| Formula | Symmetry | Case | Theory | Remark | Result | expt. |
|---|---|---|---|---|---|---|
| AlB$_4$N$_3$P$_2$ | R3m | - | DFT (PBEsol) | - | wavenumber of the lowest-lying optical phonon at the Brillouin zone centre (negative if imaginary) 152.6 cm-1 | - |
| bct silicon | I4/mmm | under uniaxial strain of -0.75% in the [001] direction | DFT (LDA) | doubtful: the gap is so narrow that the bands may be crossed or inverted | computed minimum vertical band gap 0.410 eV | Si (Fd-3m): smallest direct gap = 3.29 eV (at 300 K, by electroreflectance, on a single crystal) |
| BaCaZnIn | F-43m | - | vdW-DF-cx | - | computed band gap 0.00 eV | - |
| HfPt$_3$B | Pm-3m | - | MS2 | - | formation energy per atom -0.38 eV per atom | - |
| Be2 Ge1 P4 Ti1 | I-4, No. 82 | - | DFT (PBEsol) | - | average electron effective mass 0.44 mₑ | - |
| L12 Pd$_3$Au | - | - | optB88-vdW | - | formation energy per atom -0.05 eV per atom | - |
| ZrWFe$_2$ | P4/mmm | - | EAM (force field) | - | elastic stiffness c44 101.1 GPa; Voigt-Reuss-Hill Poisson ratio ν$_{VRH}$ 0.302; v$_L$ (polycrystal) 5.201 km s⁻¹; transverse sound velocity v$_t$ of the polycrystalline aggregate 2.769 km s⁻¹; Debye temperature (elastic) 379.0 K | - |
| MgZnCd$_2$Te$_4$ | Cm | - | PBEsol+D3(BJ) | - | computed minimum vertical band gap 0.973 eV | - |
| NaBC | P-6m2 | - | PBEsol+D3(BJ) | - | formation energy per atom -0.09 eV per atom | - |
| TaCoNi | Imma | - | DFT (r2SCAN) | - | formation energy per atom -0.15 eV per atom | - |
| SrCaGe | F-43m | - | hybrid DFT (HSE06) | - | computed minimum vertical band gap 0.926 eV; hole effective mass (harmonic mean over directions) 0.575 mₑ; Voigt–Reuss–Hill shear modulus 21.36 GPa; modulus of elasticity (Hill average) 52.90 GPa; elastic stiffness c11 77.90 GPa; elastic stiffness c12 11.54 GPa | - |
| MgVGe | P4/nmm | pressurized to 2 GPa | DFT (r2SCAN) | - | lattice parameter a 3.801 Å; c 6.764 Å; density ρ 5.025 g/cm³; average distance from each atom to its closest neighbor 2.620 Å; shortest V–X distance (X in the first shell) 2.562 Å; largest V–ligand distance in the first coordination shell 2.991 Å | - |
| HfTiSi | P4/nmm | - | MACE-MPA-0 (machine-learned potential) | - | Voigt–Reuss–Hill shear modulus 72.72 GPa; modulus of elasticity (Hill average) 188.9 GPa; elastic stiffness c11 185.5 GPa; elastic stiffness c12 137.8 GPa; elastic stiffness c13 118.0 GPa; elastic stiffness c33 316.8 GPa | - |
| AgCu2Ti | I-4m2 | - | DFT (PBEsol) | without LO-TO splitting | highest phonon wavenumber at q = 0 (without LO–TO splitting) 260 cm-1 | - |
| SnHf2SiO8 | Cmmm | - | DFT (PBEsol) | - | computed minimum vertical band gap 1.865 eV | - |
| RhCu5 | Cmmm | +3.6% shear strain between [100] and [001] | r²SCAN+SOC | - | density of states N(E) averaged over approximately E$_F$ ± 0.2 eV 0.439 states/eV per atom; energy relative to the unstrained structure 4.295 meV atom⁻¹; shear stress 3.125 GPa | - |